- Al3P2As [P3m1, No. 156], +0.75% biaxial strain in the (0001) plane: DFT-HSE06 calculated minimum direct energy gap 3.174 eV
- Sb2Se2Te [R3m, No. 160], +1% uniaxial strain along [0001]: r2SCAN0 (remark: doubtful: the step to a band edge, which was taken from another method's bands, may not hold here) calculated minimum direct energy gap 0.941 eV
- ordered HfSn0.5Ge0.5O4 [Cmmm, No. 65]: DD-PBE0 calculated minimum direct energy gap 4.291 eV
- Y2CBr2 [R-3m, No. 166], +3.6% shear strain between [11-20] and [0001]: DD-RSH-CAM calculated minimum direct energy gap 1.933 eV
- Ag3SO4F [P-43m, No. 215]: DFT-HSE06 calculated minimum direct energy gap 3.779 eV
- GaAuSe2 [R-3m, No. 166]: rSCAN calculated minimum direct energy gap 0.587 eV
- Lu2O2S [P-3m1, No. 164]: LAK calculated minimum direct energy gap 3.917 eV [expt.: band gap 4.48 eV (powder, diffuse reflectance)]
- AlAs, -1% biaxial strain in the (111) plane: WC calculated minimum direct energy gap 1.921 eV [expt.: unstrained AlAs (zincblende, F-43m): smallest direct gap 3.1 eV (low temperature)]
- Ag2PdNiO4 [P2/m, No. 10], +1% biaxial strain in the (001) plane: DFT-HSE06 calculated minimum direct energy gap 1.621 eV
- PdRb2S2 [Immm, No. 71], +1% uniaxial strain along [100]: DFT-PBEsol calculated minimum direct energy gap 1.538 eV
- chalcopyrite CdSiP2, +1.5% uniaxial strain along [100], other dimensions held: DD-PBE0 calculated minimum direct energy gap 1.897 eV [expt.: unstrained CdSiP2 (chalcopyrite, I-42d): smallest direct gap 2.75 eV (300 K, A, B, C transitions unresolved, electroreflectance)]
- titanite-type CaGe2O5 [C2/c], +1% biaxial strain in the (001) plane: DFT (LDA) calculated minimum direct energy gap 2.633 eV
- ordered In0.5Ga0.25Al0.25P [P3m1, No. 156]: DFT-r2SCAN calculated minimum direct energy gap 1.139 eV
- ordered Ga0.5Al0.5As0.5Sb0.5 [Pmc2_1, No. 26], +1% biaxial strain in the (100) plane, other dimensions held: DFT-HSE06 calculated minimum direct energy gap 0.788 eV, strain energy 2.498 meV/atom, average in-plane normal stress (+ tensile, − compressive) 1.511 GPa
- ordered Hg0.25Mg0.75S0.75Te0.25 [R3m, No. 160]: DFT-HSE06 calculated minimum direct energy gap 0.950 eV, harmonic average of the effective mass of holes over crystal directions 0.291 m₀
- K3Ta2BiO9 [P-3m1], +2.25% biaxial strain in the (0001) plane, other dimensions held: HISS calculated minimum direct energy gap 3.949 eV, strain energy 18.12 meV/atom, average in-plane normal stress (+ tensile, − compressive) 9.510 GPa
- beta-Ga2O3 [C2/m, No. 12], +3% biaxial strain in the (010) plane: DFT-r2SCAN calculated minimum direct energy gap 2.630 eV [expt.: unstrained Ga2O3 (β, C2/m): smallest direct gap 4.9 eV (ARPES)]
- CdPb4Se5 [R-3m, No. 166]: DFT-r2SCAN calculated minimum direct energy gap 0.761 eV
- CaZn2P2 [P-3m1], +4.5% uniaxial strain along [11-20]: DFT-HSE06 calculated minimum direct energy gap 1.569 eV
- Pt2MgBaO6 [Amm2, No. 38]: DFT-HSE06 calculated minimum direct energy gap 2.608 eV
- Sc2BaS2Se2 [Cccm, No. 66]: AM05 calculated minimum direct energy gap 2.418 eV
- GaAlN2 [Cm]: WC calculated minimum direct energy gap 2.986 eV
- PtPb3S7Te [R3m, No. 160]: DFT (LDA) calculated minimum direct energy gap 0.197 eV
- ordered Mg0.75Cd0.25O [Imm2, No. 44], on the lattice of Mg3ZnO4: optPBE-vdW calculated minimum direct energy gap 2.400 eV